Calculated properties

1. ordered In$_{0.5}$Ga$_{0.5}$S (No. 160): HSE06+D3(BJ) calculated lowest direct band-gap energy E$_{dir}$ 1.976 eV
2. LaAgMo$_2$O$_8$ (No. 82), biaxial ε$_∥$ = +1.5%, (001) plane: DD-RSH-CAM calculated lowest direct band-gap energy E$_{dir}$ 5.576 eV
3. Bi$_2$S$_2$Se (No. 166), +0.8% [1$\bar{1}$00] uniaxial strain: CAM-B3LYP calculated lowest direct band-gap energy E$_{dir}$ 4.181 eV
4. MoSTe (No. 160), biaxial ε$_∥$ = -1%, (0001) plane: B1WC calculated lowest direct band-gap energy E$_{dir}$ 2.270 eV
5. Mg$_2$Pb$_2$SnS$_5$ (No. 160): r2SCAN calculated lowest direct band-gap energy E$_{dir}$ 1.103 eV
6. HfZr$_2$GeC$_4$ (No. 156): HLE17 calculated lowest direct band-gap energy E$_{dir}$ 1.443 eV
7. Li$_2$AgAsS$_4$ (No. 121), biaxial ε$_∥$ = +3%, (100) plane: HSE06 calculated lowest direct band-gap energy E$_{dir}$ 2.844 eV
8. hexagonal Mg$_3$BN$_3$: HSE06 calculated lowest direct band-gap energy E$_{dir}$ 2.510 eV
9. Cd4SSe2Te (R3m): HISS+SOC calculated lowest direct band-gap energy E$_{dir}$ 0.854 eV
10. CsHS (No. 107): LDA calculated lowest direct band-gap energy E$_{dir}$ 2.708 eV
11. SrCd$_2$F$_6$ (No. 162): GW (G0W0 from HSE06) calculated lowest direct band-gap energy E$_{dir}$ 8.399 eV
12. SrHfO$_3$ (No. 63): GW (G0W0 from HSE06) calculated lowest direct band-gap energy E$_{dir}$ 5.305 eV [lab value: SrHfO3 (Pnma): band gap 6.1 eV (film, spectroscopic ellipsometry)]
13. NbRuBi (No. 216): PBEsol calculated lowest direct band-gap energy E$_{dir}$ 1.482 eV
14. Cu$_2$CdPbSTe$_3$ (No. 8): HISS (remark: doubtful) calculated lowest direct band-gap energy E$_{dir}$ 0.477 eV
15. La$_3$BiS$_3$ (No. 12): HISS calculated lowest direct band-gap energy E$_{dir}$ 1.702 eV, directionally averaged hole effective mass (harmonic mean) 0.344 mₑ
16. Cd$_2$SnSiP$_4$ (No. 82), biaxial ε$_∥$ = -2.4%, (110) plane: PBEsol calculated lowest direct band-gap energy E$_{dir}$ 1.177 eV
17. SnPtS$_2$Se$_2$ (No. 164): LDA (remark: doubtful: the gap is so narrow that the bands may be crossed or inverted) calculated lowest direct band-gap energy E$_{dir}$ 1.148 eV
18. Mg$_2$CdZnSe$_4$ (No. 115), biaxial ε$_∥$ = +2%, (110) plane: r2SCAN calculated lowest direct band-gap energy E$_{dir}$ 2.066 eV
19. ordered AlP$_{0.75}$Sb$_{0.25}$ (No. 160): r2SCAN+SOC calculated lowest direct band-gap energy E$_{dir}$ 0.948 eV
20. In2AlAs3 (P63mc): GW (G0W0 from r2SCAN) calculated lowest direct band-gap energy E$_{dir}$ 1.070 eV
21. Hg$_4$ZnSSe$_4$ (No. 160), keeping the Cd$_4$ZnSSe$_4$ lattice: PBE0 calculated lowest direct band-gap energy E$_{dir}$ 0.757 eV
22. GaBr$_2$I (No. 194), biaxial ε$_∥$ = -0.5%, (11$\bar{2}$0) plane: WC calculated lowest direct band-gap energy E$_{dir}$ 1.083 eV
23. Si$_3$Ge$_2$Sn (No. 119), -3.6% axial strain along [001] at fixed cross-section: revM06 calculated lowest direct band-gap energy E$_{dir}$ 1.711 eV
24. wurtzite AlP, biaxial ε$_∥$ = +0.8%, (0001) plane: AK13 calculated lowest direct band-gap energy E$_{dir}$ 3.460 eV [lab value: unstrained AlP (zincblende, F-43m): smallest direct gap 3.62 eV (298 K)]